| formula | space group | system | experimental value | method | remark | ω<sub>max</sub>(Γ) [cm^-1] |
|---|---|---|---|---|---|---|
| BaSrRu<sub>2</sub>O<sub>6</sub> | Imm2, no. 44 | - | - | SevenNet-0 (machine-learned potential) | without LO-TO splitting | 518 |
| Mn<sub>2</sub>OSe | P-4m2, no. 115 | - | - | PET-OMat-S (machine-learned potential) | without LO-TO splitting | 354 |
| Au2HgSiTe4 | I-42m | - | - | WC | without LO-TO splitting | 327 |
| Mg2Cd2Zn3S7 | R3m | - | - | SevenNet-0+D3(BJ) (machine-learned potential) | without LO-TO splitting | 348 |
| SrZrPd<sub>2</sub>Bi<sub>2</sub> | R3m, no. 160 | - | - | PET-OMat-S (machine-learned potential) | without LO-TO splitting | 182 |
| SnGe<sub>2</sub>O<sub>6</sub> | C2, no. 5 | - | - | rigid-ion Morse (force field) | without LO-TO splitting | 1009 |
| GaAl2N3 | P3m1 | - | - | GGA-PBE | without LO-TO splitting | 758 |
| Rb<sub>3</sub>Sb<sub>2</sub>Cl<sub>9</sub> | P321, no. 150 | - | - | DFT-LDA | without LO-TO splitting | 310 |
| perovskite MgGeO3 | Pnma | +1% biaxial strain in the (001) plane | unstrained MgGeO3 (R-3): highest zone-centre phonon = 722 cm⁻¹ (powder, Raman and infrared spectroscopy) | GGA-PBEsol | without LO-TO splitting | 728 |
| ordered Ge<sub>0.25</sub>Si<sub>0.75</sub> | R3m, no. 160 | at 1 GPa | Ge0.25Si0.75 (diamond-type random alloy, Fd-3m): highest zone-centre phonon = 502 cm⁻¹ (film, 300 K, Raman scattering) | PET-OMAD-S (machine-learned potential) | without LO-TO splitting | 494 |
| SnSe<sub>2</sub> | - | ultrathin sheet, +1% in-plane biaxial strain | - | GGA-PBE | without LO-TO splitting | 245 |
| BaSi | Cmcm, no. 63 | at 1 GPa | - | GGA-PBE | without LO-TO splitting | 333 |
| InAlS<sub>3</sub> | P6<sub>3</sub>/mmc, no. 194 | uniaxial strain ε = -0.5% along [11-20] | - | GGA-PBEsol | without LO-TO splitting | 452 |
| AlBNAs | R3m | -0.75% biaxial strain in the (10-10) plane | - | GGA-PBEsol | without LO-TO splitting | 880 |
| wurtzite BP | - | - | BP (zinc blende, F-43m): highest zone-centre phonon = 794 cm⁻¹ (300 K, Raman scattering) | GGA-PBE | without LO-TO splitting | 797 |
| MgSnN2 | P3m1 | -2% biaxial strain in the (0001) plane | - | MACE-MPA-0+D3(BJ) (machine-learned potential) | without LO-TO splitting | 661 |